Computed values

## NbSr<sub>2</sub>N<sub>3</sub> (space group C2/c, #15)
M08-HX results
calculated smallest direct gap: 5.743 eV

## Ga<sub>2</sub>CaSr<sub>2</sub>As<sub>4</sub> (space group C2/m, #12), biaxially strained by -3.6% in the (001) plane
DFT-HSE06 results
calculated smallest direct gap: 0.442 eV

## Si<sub>3</sub>GeC<sub>2</sub> (space group Cmc2<sub>1</sub>, #36), -0.5% uniaxial deformation along [100]
DFT-HSE06 results
calculated smallest direct gap: 2.107 eV
hole mass (harmonic mean over directions): 0.555 m_e
energy relative to the unstrained cell: 0.354 meV/atom
uniaxial stress, positive in tension: -1.673 GPa

## fcc argon, at 2 GPa
DFT (LDA) results
calculated smallest direct gap: 8.708 eV
measured: Ar (solid, Fm-3m) at ambient pressure: band gap 14.17 eV (exciton absorption spectrum)

## C<sub>7</sub>H<sub>4</sub>F<sub>2</sub>Se (space group P2<sub>1</sub>/m, #11), at 0.5 GPa
rVV10 results
calculated smallest direct gap: 1.220 eV

## neon (space group Fm-3m, #225)
rVV10 results
calculated smallest direct gap: 11.78 eV
measured: Ne (Fm-3m): band gap 21.58 eV (at an unstated temperature, by optical transmission, on a film)

## GaAl<sub>4</sub>P<sub>3</sub>As<sub>2</sub> (space group Cm, #8)
evGW0@r2SCAN results
calculated smallest direct gap: 1.925 eV

## C<sub>14</sub>H<sub>14</sub>Cl<sub>2</sub>N<sub>2</sub>O<sub>4</sub>Pt (space group C2/c, #15), at 3 GPa
r2SCAN+rVV10 results
calculated smallest direct gap: 2.353 eV

## Al<sub>2</sub>Ga<sub>2</sub>NAs<sub>3</sub> (space group P-4m2, #115), biaxially strained by +1.5% in the (001) plane
vdW-DF results
calculated smallest direct gap: 0.724 eV

## GaInPAs (space group Pmm2), at 2 GPa
TASK results
calculated smallest direct gap: 1.514 eV

## LiAg<sub>2</sub>SbS<sub>4</sub> (space group I-42m, #121)
DFT-HSE06 results
calculated smallest direct gap: 1.763 eV
hole mass (harmonic mean over directions): 0.561 m_e

## BiSbTe<sub>3</sub>, 2D sheet, uniaxial Δa/a<sub>0</sub> = +2%, with a the shortest lattice vector
HSEsol results
calculated smallest direct gap: 1.281 eV

## tantalum(IV) oxide (space group I4<sub>1</sub>/a, #88), [110], [001] shear strain component = +3%
HSEsol results
remark: doubtful: the k-points may have missed a band edge, or a crossing of bands
calculated smallest direct gap: 1.494 eV
measured: TaO2 (P42/mnm): band gap 0.3 eV (film, spectroscopic ellipsometry)

## silver thioaluminate (space group Ama2, #40)
DFT-PBEsol results
calculated smallest direct gap: 0.237 eV
measured: AgAlS2 (chalcopyrite, I-42d): band gap 3.13 eV

## Tl<sub>4</sub>HClBr<sub>2</sub> (space group P2/m, #10), constrained to the Cs<sub>4</sub>HClBr<sub>2</sub> lattice
DFT-HSE06 results
calculated smallest direct gap: 2.549 eV

## MgZn5Se4Te2 (space group P31m)
r2SCANh results
calculated smallest direct gap: 2.348 eV

## TaHfAlO<sub>6</sub> (space group P4<sub>2</sub>nm, #102)
DD-r2SCANH results
calculated smallest direct gap: 5.154 eV

## Sr2CdO2I2 (space group C2/m), on the lattice of Sr2ZnO2I2
DFT-r2SCAN results
calculated smallest direct gap: 3.851 eV

## Pb3S2Br2 (space group C2/m)
DFT-HSE06 results
calculated smallest direct gap: 1.912 eV

## silver bismuth ditelluride (space group I-42d, #122)
DFT-HSE06 results
calculated smallest direct gap: 1.377 eV
measured: AgBiTe2 (rocksalt (B1), Fm-3m): band gap 0.3 eV

## SnSeTe (space group I2<sub>1</sub>2<sub>1</sub>2<sub>1</sub>, #24)
DFT-HSE06 results
calculated smallest direct gap: 2.018 eV

## AlInTe<sub>2</sub> (space group Cm, #8)
optB86b-vdW results
calculated smallest direct gap: 0.593 eV

## Ga<sub>5</sub>P<sub>3</sub>As<sub>2</sub> (space group C2, #5), [010], [001] shear strain component = +2.25%
DFT-PBEsol results
calculated smallest direct gap: 1.151 eV
measured: GaP0.6As0.4 (alloy, F-43m): smallest direct gap 2.16 eV (polycrystal, 1e+17 carriers per cm³, 300 K, electroreflectance)

## post-perovskite PtCaO<sub>3</sub>, [100], [010] shear strain component = +2.25%
HSE12 results
calculated smallest direct gap: 3.675 eV